First-principles data

K4ZnSbAs (space group R3m)
functional: PBE
elastic stiffness coefficient c33: 34.59 GPa
elastic stiffness coefficient c44: 3.19 GPa

NbWSSe3 (space group P3m1)
functional: PBE+D3(BJ)
N(E) within ~0.2 eV of E_F: 0.456 states/eV per atom

delafossite silver indium oxide
functional: PBE
calculated E_g: 0.3 eV
measured: band gap = 2.05 eV (3-layer polytype, powder, diffuse reflectance)

CsLiClBr (space group R3m), 1.5 GPa
functional: HSE06@PBE
calculated lowest direct bandgap: 5.368 eV

Ga3AlAs2Bi2 (space group Cm)
functional: PBE+D4
ΔH_f: -0.1 eV/atom

nickel monosilicide (space group Pmmn)
functional: r2SCAN
average volume per atom: 11 A^3/atom
measured: NiSi (Pnma): volume = 12.10 Å³/atom (diffraction)

PtNiGeSi (space group Pm), (001) in-plane biaxial strain of +3%
functional: PBE
average volume per atom: 15 A^3/atom

Sr2MgGe2O7 (space group P-421m), -0.5% uniaxial strain along [001]
functional: rigid-ion Morse (force field)
average volume per atom: 16 A^3/atom

HfSnS2Se2, ultrathin sheet
functional: HSE06
calculated E_g: 0.6 eV

Sb2CO5 (space group Imm2), 3 GPa
functional: LDA
hole effective mass (harmonic mean over directions): 1.211 m0

Pb4SeSTe2 (space group P4/mmm)
functional: r2SCAN
average volume per atom: 32 A^3/atom

SiGe (space group Ama2), +2% uniaxial strain along [010], other dimensions held
functional: HSE06@PBE
calculated E_g: 0.9 eV
measured: Si0.5Ge0.5 (alloy, amorphous): optical gap = 1.43 eV (film, hydrogenated a-Si,Ge:H, about 50 at.% Ge, magnetron sputtered, Tauc plot)

Ti6AgAu (space group I4/mmm)
functional: optB86b-vdW
remark: doubtful
total magnetic moment per atom: 0.1 μB per atom

TaNb2 (space group Fmmm), (001) in-plane biaxial strain of -2.4%
functional: PET-MAD-S 1.6 (machine-learned potential)
average volume per atom: 18 A^3/atom

Ag2Cu2PF (space group P4mm), at 15 GPa
functional: LDA
dilatation ΔV/V: -14.81 %

α-molybdenum trioxide
functional: HSE06@PBE
calculated E_g: 3.4 eV
measured: optical gap = 3.1 eV (commercial sample, approximate, optical absorption edge)